Calculated properties

At the DFT (LDA) level, Ti$_2$TaNbN$_4$ (titanium tantalum niobium nitride) (space group I4/mmm, #139) (remark: doubtful: it includes the strain energy of another functional's geometry) shows a heat of formation of -1.79 eV atom⁻¹.
According to vdW-DF-C09, kesterite copper cadmium germanium sulfide has an electron band mass of 0.08 m₀.
According to HISS, NaO (space group C2/m) has a cell volume per atom of 13.5 Å³/atom. Experiment gives NaO (P-62m) a volume of 12.48 Å³/atom (diffraction).
At the BEEF-vdW level, ZrPt$_2$S$_2$Te$_4$ (space group P3m1, #156) (biaxially strained by +1.5% in the (0001) plane) shows a cell volume per atom of 26.1 Å³/atom.